According to PET-OMat-S+D3(BJ) (machine-learned potential), C2F6O3 in P-1 (external pressure of 1.5 GPa) has a volume per atom of 11.6 Å^3/atom. When C2F6O3 (P-1) at ambient pressure is measured, the volume is 12.73 Å³/atom (diffraction).
According to r²SCAN+rVV10, Ge3InGaTe6 in R3m has a volume per atom of 27.9 Å^3/atom.
At the PET-OMat-S+D3(BJ) (machine-learned potential) level, OsSi4P4 in P1 shows a volume per atom of 16.6 Å^3/atom.
According to GAM, LaIrCu in P-6m2 (remark: doubtful: it relaxed to a cell whose proportions differ from the given one's by over 8%) has a volume per atom of 21.7 Å^3/atom.
At the r²SCAN+rVV10 level, Y6WO12 in R-3 shows a volume per atom of 13.4 Å^3/atom. In the lab, it shows a volume of 13.48 Å³/atom (diffraction).
At the PET-OMAD-S (machine-learned potential) level, Pt3B2 in R-3c shows a volume per atom of 12.1 Å^3/atom.
According to rev-vdW-DF2, Ag2Br3Cl in Pm has a volume per atom of 26.9 Å^3/atom.
According to rev-vdW-DF2, MgCd4SeTe4 in R3m has a volume per atom of 34.5 Å^3/atom.
According to optPBE-vdW, AgHg2BSe4 in I-4 (-0.8% (001) biaxial strain) has a volume per atom of 25.3 Å^3/atom.
At the SevenNet-l3i5 (machine-learned potential) level, barium bismuthate in P-1 shows a volume per atom of 17.2 Å^3/atom. In experiments on BaBiO3 (C2/m), the volume is 16.42 Å³/atom (diffraction).
At the r2SCAN meta-GGA level, Mg5InGa in P4/mmm shows a volume per atom of 22.4 Å^3/atom.
At the r2SCAN meta-GGA level, potassium hexabromotellurate in I4/m shows a volume per atom of 34.3 Å^3/atom. Measurements on K2TeBr6 (Fm-3m) find a volume of 34.47 Å³/atom (diffraction).
According to r2SCAN meta-GGA, FeB-type titanium monoboride has a volume per atom of 10.6 Å^3/atom. When it is measured, the volume is 10.67 Å³/atom (diffraction).
According to SevenNet-0+D3(BJ) (machine-learned potential), trifluorosilane in Cmc21 (external pressure of 1.5 GPa) has a volume per atom of 13.3 Å^3/atom.
At the GAM level, Sr2PdO3 in Immm shows a volume per atom of 16.0 Å^3/atom. As measured, it has a volume of 15.05 Å³/atom (diffraction).
According to r2SCAN meta-GGA, monoclinic gallium(III) selenide has a volume per atom of 25.3 Å^3/atom. In the lab, it shows a volume of 24.56 Å³/atom (diffraction).
According to r²SCAN+SOC, Ba2CuAu in P63/mmc has a volume per atom of 38.2 Å^3/atom.
According to HSE06 hybrid DFT, TiRu3 in P63/mmc has a volume per atom of 13.8 Å^3/atom.
At the MACE-MPA-0 (machine-learned potential) level, MgS in P42/mnm shows a volume per atom of 24.4 Å^3/atom. Measurements on MgS (Fm-3m) find a volume of 17.61 Å³/atom (diffraction).
At the r2SCAN meta-GGA level, CsNdS2 in P63/mmc (+1.5% biaxial strain in the (0001) plane) shows a volume per atom of 31.8 Å^3/atom.
At the r²SCAN+rVV10 level, MgCo2P2 in I4/mmm shows a volume per atom of 12.4 Å^3/atom.
At the vdW-DF-cx level, ordered Ta0.5Nb0.5N in P31m shows a volume per atom of 11.4 Å^3/atom.
According to optB86b-vdW, Fe2Ni2Tl in R-3m has a volume per atom of 13.3 Å^3/atom.
According to BEEF-vdW, LaYRu2Co2B4 in C222 (ε_[100] = +1.5%, uniaxial) has a volume per atom of 14.1 Å^3/atom.